Computed values

formula; space group; system; measured; functional; remark; volume [Å³/atom]
PbHg4SeTe4; R3m; -; -; optB88-vdW; -; 38.3
tetragonal YTiCu2; P4/mmm; -; -; PET-OMat-S (machine-learned potential); -; 17.5
rhombohedral BaSrPdGa; R3m; pressure: 2 GPa; -; r2SCAN; -; 33.6
orthorhombic V5Ni; Cmmm; pressure: 6 GPa; -; HISS; -; 12.1
HfAuIn; F-43m; -; -; PBEsol; -; 21.8
monoclinic Cd3AsBr2Cl; Pm; -; -; PBEsol; -; 33.7
tetragonal Y2NiZnC; P4/mmm; -; -; PBEsol; -; 17.6
orthorhombic Ni5Ge; Cmmm; -; -; HSE06; doubtful; 11.3
cadmoselite (cadmium selenide); -; (10-10) in-plane biaxial strain of -1%; unstrained CdSe (P63mc): volume 28.05 Å³/atom (diffraction); PET-OMat-S (machine-learned potential); -; 29.6
cubic TaCo2In; Fm-3m; -; -; HSE12s; doubtful; 15.3
orthorhombic Sc2Ni2Si; Immm; (001) in-plane biaxial strain of -0.75%; -; HSE12s; -; 15.1
tetragonal Cs2SI4; I4/mmm; -; -; PBEsol; -; 48.7
orthorhombic gallium tantalate; Cmmm; -; -; r2SCAN; -; 10.9
cubic ScPdNi4; F-43m; -; -; HSEsol; -; 12.2
cubic CoSc3N; Pm-3m; -; -; LDA; -; 15.2
TaNbO2I6; Cm; -; -; r2SCAN+D3(BJ); -; 31.4
hexagonal ScInSe2; P63/mmc; (0001) in-plane biaxial strain of -2%; -; r2SCAN+rVV10; -; 24.2
cubic Cu3Ga; Pm-3m; -; -; PET-OMAD-S (machine-learned potential); -; 12.0
orthorhombic Fe6Al3VSi2; Cmmm; ε_[001] = +0.8%, uniaxial; -; PBEsol; -; 11.0
silicon-III; -; pressure: 1.5 GPa; Si (Ia-3) at ambient pressure: volume 18.26 Å³/atom (diffraction); HSE06; -; 17.8
cubic ZrCu2Ga; Fm-3m; -; -; OFR2; -; 14.5
tetragonal K2CaMgAs2; P-4m2; -; -; BLYP; -; 31.7
monoclinic TiNbTa4C6; C2/m; -; -; HSE12; -; 10.8
Zr6PtBi2; P-62m; -; -; HSE06; -; 22.5